DFT results

We ran DFT-PBEsol on Mg₅PdGa (space group No. 123) (remark: without LO-TO splitting) and found that its highest zone-center phonon frequency is 291 cm⁻¹.
When Ti₂TaSn (space group No. 123) is calculated with DFT (r2SCAN), the density of states within about 0.2 eV of the Fermi level is 0.631 states/eV per atom, the mean Fermi velocity is 3.850 10⁵ m/s, the Drude plasma energy (mean over directions) is 3.926 eV, the Drude plasma energy (in the basal plane) is 3.957 eV, the Drude plasma energy (along c) is 3.865 eV and the resistivity times mean free path, ρλ (mean over directions) is 13.90 10⁻¹⁶ Ω m².
When antiperovskite Mn3ZnN (space group Pm-3m) is calculated with DFT (r2SCAN), the lattice constant a is 3.956 Å, the density is 6.549 g/cm³ and the mean distance to the nearest neighbour is 2.142 Å. In the lab, Mn3ZnN (Pm-3m) shows a = 3.902 Å (Mn4N type, 293 K).
When LaRhSiN (space group No. 129) is calculated with PET-OMat-S (machine-learned potential), the lowest optical phonon at the zone centre (negative if imaginary) is 92.30 cm⁻¹.
We ran rev-vdW-DF2 on CeFeGe3 (space group I4mm) (+2% uniaxial strain along [001], other dimensions held) and found that its calculated band gap is 0.00 eV. In experiments on unstrained CeFeGe3 (I4mm), the band gap is 0 eV (a metal, no gap).
When MgZn₂S₂Se (space group No. 156) (biaxial ε_∥ = -0.5%, (0001) plane) is calculated with DFT-PBEsol, the lattice constant a is 3.900 Å, the lattice constant c is 9.677 Å, the density is 3.884 g/cm³, the mean distance to the nearest neighbour is 2.352 Å, the shortest distance from Se to its first shell of neighbours is 2.422 Å and the longest distance from Se to its first shell of neighbours is 2.574 Å.
When Hg₃Mg₃S₅Te (space group No. 156) (constrained to the Cd₃Mg₃S₅Te lattice) is calculated with DFT (r2SCAN), the calculated band gap is 0.00 eV.
When Y₂ZrInO (space group No. 123) is calculated with MACE-MPA-0 (machine-learned potential), the lowest optical phonon at the zone centre (negative if imaginary) is 95.49 cm⁻¹.
We ran DFT-PBEsol on AlVPd₂ (space group No. 123) and found that its bulk modulus is 194 GPa.
We ran SCAN on V₂Os (space group No. 164) and found that its density of states within about 0.2 eV of the Fermi level is 0.492 states/eV per atom.
We ran hybrid DFT (HSE06) on ordered Ga₀.₅Al₀.₅O (space group No. 166) (+2.4% uniaxial deformation along [11̄00]) and found that its lowest optical phonon at the zone centre (negative if imaginary) is 114.5 cm⁻¹.
When BaZn₂Ni (space group No. 160) is calculated with HSEsol, the calculated band gap is 0.00 eV.
When CaCd2Al2Se6 (space group P1) is calculated with r2SCAN+D3(BJ) (remark: doubtful: it includes the strain energy of another functional's geometry), the formation energy is -1.05 eV per atom.
When Sc₂CO (space group No. 166) is calculated with r2SCAN+rVV10, the volume is 13.4 Å³ per atom.
We ran r2SCAN-L on Hf2PdSi2 (space group Immm) and found that its density of states within about 0.2 eV of the Fermi level is 0.533 states/eV per atom.
We ran HISS on PdCuSb₂ (space group No. 164) (constrained to the PdAuSb₂ lattice) and found that its density of states within about 0.2 eV of the Fermi level is 0.319 states/eV per atom and its mean Fermi velocity is 8.349 10⁵ m/s.
We ran DFT-PBEsol on ordered In₀.₂₅Ga₀.₇₅As (space group No. 115) and found that its formation energy is -0.27 eV per atom.
We ran optB86b-vdW on Zr2TiAu (space group P4/mmm) (+0.8% biaxial strain in the (100) plane) and found that its density of states within about 0.2 eV of the Fermi level is 0.890 states/eV per atom.
We ran DFT-PBEsol on Ag₂Sc₄BiAsSe₄ (space group No. 21) and found that its formation energy is -0.78 eV per atom.
When ordered Cd₀.₅Hg₀.₅S₀.₂₅Se₀.₇₅ (space group No. 156) is calculated with MACE-MPA-0 (machine-learned potential), the volume is 29.7 Å³ per atom.
We ran AM05 on Na₂ZrF₆ (sodium hexafluorozirconate(IV)) (space group No. 162) (remark: doubtful) and found that its mean electron effective mass is 6.08 electron masses.
When ordered LiMg₀.₅Cd₀.₅ (space group No. 225) (constrained to the Li₂MgIn lattice) is calculated with DFT-PBEsol, the resistivity at 300 K is 8.5 μΩ cm.
When Pd₄AuSn (space group No. 12) (+1.5% uniaxial deformation along [001]) is calculated with hybrid DFT (HSE06), the volume is 16.1 Å³ per atom.
We ran HSE06+D3 on VF₅ (vanadium(V) fluoride) (space group No. 85) (at 3 gigapascals) and found that its calculated smallest direct gap is 5.388 eV.
We ran HSE06+D3(BJ) on TaWV₂S₈ (space group No. 156) and found that its volume is 17.0 Å³ per atom.
When PoAlGaS4 (space group I-4) is calculated with r2SCAN+D3(BJ), the mean electronic relative permittivity is 6.220, the long-wavelength refractive index (mean over directions) is 2.494 and the birefringence (extraordinary less ordinary index) is -0.407.
We ran SOGGA on TlP (thallium phosphide) (space group No. 87) (at 1 gigapascals) and found that its calculated band gap is 0.00 eV.
We ran hybrid DFT (HSE06) on HfPtO₄ (space group No. 109) and found that its calculated smallest direct gap is 2.856 eV.
When RhCuAl₂ (space group No. 186) is calculated with MACE-MPA-0 (machine-learned potential), the volume is 14.6 Å³ per atom.
We ran hybrid DFT (HSE06) on In₂GaB₆ (space group No. 166) and found that its lowest optical phonon at the zone centre (negative if imaginary) is -44.09 cm⁻¹.
We ran DFT (r2SCAN) on Cr2O (space group P-3m1) (on the lattice of V2O) (remark: without LO-TO splitting) and found that its highest zone-center phonon frequency is 332 cm⁻¹.
We ran DFT-PBEsol on ceria (ceric oxide) (space group No. 225) (biaxial ε_∥ = +1%, (001) plane) (remark: without LO-TO splitting) and found that its highest zone-center phonon frequency is 441 cm⁻¹. As measured, unstrained CeO2 (fluorite, Fm-3m) has a highest zone-centre phonon of 465 cm⁻¹.